At the GGA-PBEsol level, a (1 0 0)-oriented surface of KCdSb (P4/nmm, no. 129) (t_film = 4.8 Å) shows an ionisation energy of 2.96 eV.
According to r²SCAN, a (0 1 0)-oriented surface of YCoC2 (Amm2, no. 38) (t_film = 6.8 Å) has a vacuum work function of 4.02 eV.
At the LDA level, a nanosheet of 1T-HfSe2 (P-3m1, no. 164) (3 monolayers) shows a CBM depth below vacuum of 5.35 eV.
According to GGA-PBEsol, a Cd substitutional on Al (Cd_Al) in ordered Sc0.5Al0.5N (Cm, no. 8) (in-plane biaxial strain of +1.5%, (10-10) orientation (pseudocubic {211}), 1-in-9 substitution) has a total spin moment per cell of 0.999 μ_B and a max. atomic spin moment ms of 0.152 μ_B.
At the GGA-PBE level, CdHg2STe2 (P3m1, no. 156) shows a B0 of 39 GPa.
At the GGA-PBE level, Mg3ZnSn2Ge2N8 (P1) shows a mean bond length at the Mg site for 4-fold coordination of 2.116 Å.
At the GGA-PBEsol level, Cd6S3SeTe2 (P3m1) shows a cell parameter a of 4.295 Å and a length of lattice vector c of 21.18 Å.
According to GGA-PBE, a (0 1 0)-oriented surface of Ta2O5 (Cmmm, no. 65) (t_film = 19.5 Å) has a calculated lowest direct band-gap energy E_dir of 2.104 eV. In experiments on bulk Ta2O5 (Amm2), the band gap is 4.0 eV (powder, diffuse reflectance).